First-principles data

ScMg<sub>2</sub>S<sub>3</sub> [P6<sub>3</sub>/mmc], (10-18) facet; r2SCAN+rVV10; work function Φ 2.8 eV
Sc<sub>4</sub>SbTe<sub>3</sub> [I4/mmm], (1 0 0) facet; r2SCAN+rVV10; work function Φ 3.3 eV
NdCrGeO5 [Pbam], temperature: 300; Boltzmann equation in PET-OMat, on a structure that the potential relaxed and DFT didn't; mode-averaged relative phonon linewidth ⟨Γ/ω⟩ (MLFF + BTE, 300 K) 1.52 %; MLIP-BTE fraction of phonon thermal conductivity arising from intermode tunneling at room temperature 6.98 %; MLIP-BTE ratio of four-phonon to total scattering for heat-conducting modes at room temperature 3.0 %; MLIP-BTE mean free path Λ<sub>50</sub> at 50% thermal conductivity accumulation at room temperature 47.0 nm
ordered W<sub>0.5</sub>Mo<sub>0.5</sub>BO<sub>3</sub> [R-3], temperature: 300, grain: 20; r2SCAN+U (remark: without scattering by spins); phonon thermal conductivity κ<sub>ph</sub> in the direction where it is highest, from the Boltzmann equation with r2SCAN+U at room temperature 31.89 W m⁻¹ K⁻¹; average lattice thermal conductivity of the isotopically pure crystal at room temperature (BTE, r2SCAN+U) 30.84 W m⁻¹ K⁻¹; lattice thermal conductivity along the a axis at room temperature from the Boltzmann transport equation with r2SCAN+U 31.89 W m⁻¹ K⁻¹; b-axis κ<sub>L</sub> at room temperature from the phonon BTE with r2SCAN+U 31.89 W m⁻¹ K⁻¹; κ<sub>ph</sub> ∥ c (300 K, BTE, r2SCAN with Hubbard U) 25.39 W m⁻¹ K⁻¹
Bi<sub>8</sub>SnSe [Imm2]; r2SCAN+rVV10; volume per atom 34 Å³ per atom
LuLa<sub>3</sub>BaSi<sub>3</sub>O<sub>13</sub> [P6<sub>3</sub>]; r2SCAN meta-GGA; bulk modulus B 123 GPa
beryllium oxide [P4<sub>2</sub>/mnm]; r2SCAN meta-GGA; ΔH<sub>f</sub> -3.0 eV per atom [experiment: BeO (bromellite, P63mc): formation enthalpy = -609.4 kJ/mol (298.15 K)]
Mn<sub>2</sub>BaOTe<sub>2</sub> [Pmmn]; r2SCAN+rVV10; G-modulus 19 GPa; Young's modulus E 50 GPa
AlZnAsSe [R3m], temperature: 300; Boltzmann equation in PET-MAD, on a structure that the potential relaxed and DFT didn't; MLIP-BTE fraction of phonon thermal conductivity arising from intermode tunneling at room temperature 0.40 %; MLIP-BTE ratio of four-phonon to total scattering for heat-conducting modes at room temperature 11.1 %; MLIP-BTE mean free path Λ<sub>50</sub> at 50% thermal conductivity accumulation at room temperature 106.3 nm; MLIP lattice thermal conductivity in the a direction at room temperature from the phonon BTE 20.06 W m⁻¹ K⁻¹; lattice thermal conductivity along the b axis at room temperature from the Boltzmann transport equation with a machine-learning potential 20.06 W m⁻¹ K⁻¹; c-axis phonon thermal conductivity κ<sub>ph</sub> at room temperature (Boltzmann transport equation, MLFF) 17.63 W m⁻¹ K⁻¹
Sr<sub>11</sub>O<sub>8</sub> [R-3m], spin-orbit: if heavy; r2SCAN meta-GGA; lowest principal resistivity ρ<sub>min</sub> at room temperature (phonon scattering only) 50.12 uOhm cm; ratio of the largest to the smallest principal resistivity 64.22; ρ<sub>ph</sub>(77 K) from Ziman's formula (r2SCAN, with any SOC correction) 13.98 uOhm cm; temperature coefficient of the phonon-limited resistivity at room temperature (r2SCAN, with any spin-orbit correction) 0.358 % per K; r2SCAN Drude scattering time τ of electrons at room temperature, including any SOC correction 23.2 fs; Drude plasma frequency from r2SCAN, SOC-corrected where applicable 1.68 eV
Zn2VN3 [Imm2]; r2SCAN meta-GGA; calculated electronic band gap 1.6 eV [experiment: Zn2VN3 (alloy, P63mc): band gap = 2.15 eV (film, optical transmittance edge)]
magnesium cyanamide [R-3m]; r2SCAN meta-GGA; bulk modulus B 106 GPa
ordered Ga<sub>0.75</sub>Al<sub>0.25</sub>P [I-42m]; r2SCAN meta-GGA; ρ 3.67 g/cm³; energy above the convex hull of competing phases 3 meV/atom; cohesive energy 3.78 eV per atom
V<sub>2</sub>HfCaO<sub>8</sub> [I-4]; r2SCAN meta-GGA; G-modulus 64 GPa; Young's modulus E 170 GPa
HfCaO<sub>2</sub> [R3m]; HSEsol; calculated electronic band gap 0.8 eV
SnCdCs<sub>2</sub>Te<sub>4</sub> [C2/c], (1 0 -1) facet; r2SCAN+rVV10; surface energy per unit area 0.2 J m-2
CsB<sub>2</sub>C<sub>12</sub> [P6/m]; r2SCAN meta-GGA; fraction of the positive contribution to thermal expansion canceled by modes with negative Grüneisen parameters at room temperature (r2SCAN) 8 %; orientationally averaged coefficient of linear thermal expansion α<sub>L</sub> at room temperature from fully quasiharmonic r²SCAN calculations 10.7 ppm/K
WHfBaKO<sub>6</sub> [F-43m], (2 1 0) facet; r2SCAN+rVV10; surface energy per unit area 1.7 J m-2
Be<sub>3</sub>HgTe<sub>4</sub> [I-42m]; HSEsol; ΔH<sub>f</sub> -0.4 eV per atom
SnSr<sub>3</sub>S<sub>4</sub> [R3m]; r2SCAN meta-GGA; magnetic moment per atom 0.0 μB per atom
In<sub>2</sub>HgTe<sub>4</sub> [P-42m], temperature: 300; Boltzmann equation in r2SCAN+rVV10; average lattice thermal conductivity at room temperature from the Boltzmann transport equation with r2SCAN 1.73 W m⁻¹ K⁻¹; lattice thermal conductivity along the least conductive direction at room temperature (BTE, r2SCAN) 1.42 W m⁻¹ K⁻¹; max-to-min anisotropy ratio of the phonon thermal conductivity at room temperature from r²SCAN BTE calculations 1.32; average phonon broadening relative to mode frequency at room temperature from the BTE with the r2SCAN functional 1.87 %; Wigner coherence term as a fraction of the total lattice thermal conductivity at room temperature (r2SCAN, Boltzmann transport) 3.31 %
orthorhombic Mg1 O8 Sb2 Ti1 [Cmmm], temperature: 300, grain: 20, mass of: Ti, mass: 121.8; Boltzmann equation in PET-MAD, on a structure that the potential relaxed and DFT didn't, with Ti's mass set to 121.8; mean LTC at room temperature and 20 nm grain size from BTE calculations with a machine-learned force field after changing the mass of one element 6.52 W m⁻¹ K⁻¹
lead metatantalate [Pnma]; r2SCAN meta-GGA; bulk modulus B 135 GPa
Pt2TiO6 [Pbcn]; r2SCAN+U; 4-phonon to total scattering rate ratio τ<sub>4ph</sub>⁻¹/τ<sub>tot</sub>⁻¹ for heat-carrying modes (phonon BTE, r2SCAN+U, 300 K) 2.5 %; κ<sub>lat</sub>/α<sub>linear</sub> (300 K, r2SCAN+U) 6.50 MW/m
CH<sub>2</sub>O<sub>2</sub>F<sub>2</sub>·HF [P-1]; r2SCAN0; volume per atom 10 Å³ per atom
Al<sub>2</sub>SiO<sub>5</sub> [I4<sub>1</sub>/amd], temperature: 300; Boltzmann equation in the hybrid HSE06; HSE06-BTE ⟨κ<sub>l</sub>⟩ at room temperature 18.02 W m⁻¹ K⁻¹; lowest principal lattice thermal conductivity κ<sub>lat</sub> at room temperature with the HSE06 hybrid functional 9.10 W m⁻¹ K⁻¹; HSE06 Boltzmann-transport lattice thermal conductivity anisotropy (highest/lowest direction) at room temperature 2.47; average phonon linewidth-to-frequency ratio at room temperature from the Boltzmann transport equation with HSE06 1.65 %; wave-like tunneling fraction of κ<sub>L</sub> at room temperature from the Boltzmann transport equation with HSE06 5.61 % [experiment: Al2SiO5 (sillimanite, Pnma): thermal conductivity = 9.11 W/(m K) (298 K)]
chalcopyrite beryllium silicon nitride, temperature: 300; r2SCAN meta-GGA; largest eigenvalue of κ<sub>lat</sub> (r2SCAN, phonon BTE, T = 300 K) 204.78 W m⁻¹ K⁻¹; isotopically pure average lattice thermal conductivity at room temperature (r2SCAN, BTE) 187.28 W m⁻¹ K⁻¹; r2SCAN BTE 4ph share of heat-carrying phonon scattering at room temperature 2.1 %; thermal-conductivity-weighted median phonon mean free path at room temperature from r2SCAN BTE calculations 178.5 nm; κ<sub>ph</sub>,a (300 K, r2SCAN BTE) 166.44 W m⁻¹ K⁻¹; b-axis κ<sub>l</sub> at room temperature obtained by solving the BTE with the r²SCAN functional 166.44 W m⁻¹ K⁻¹
ScZr6NbN8 [Fm-3m]; DFT (PBEsol); G-modulus 159 GPa; Young's modulus E 399 GPa
MnNiMgF<sub>6</sub> [P2<sub>1</sub>/c]; r2SCAN+U; bulk modulus B 99 GPa
Al<sub>4</sub>HfC<sub>4</sub> [P-3m1], temperature: 300; Boltzmann equation in PET-MAD, on a structure that the potential relaxed and DFT didn't; mode-averaged relative phonon linewidth ⟨Γ/ω⟩ (MLFF + BTE, 300 K) 0.79 %; MLIP-BTE fraction of phonon thermal conductivity arising from intermode tunneling at room temperature 0.74 %; MLIP-BTE ratio of four-phonon to total scattering for heat-conducting modes at room temperature 2.6 %; MLIP-BTE mean free path Λ<sub>50</sub> at 50% thermal conductivity accumulation at room temperature 42.3 nm
ScInSe2 [R-3m]; HSE06 hybrid DFT; calculated electronic band gap 0.4 eV
HgTe<sub>4</sub> [P3<sub>1</sub>21]; r2SCAN+rVV10; volume per atom 33 Å³ per atom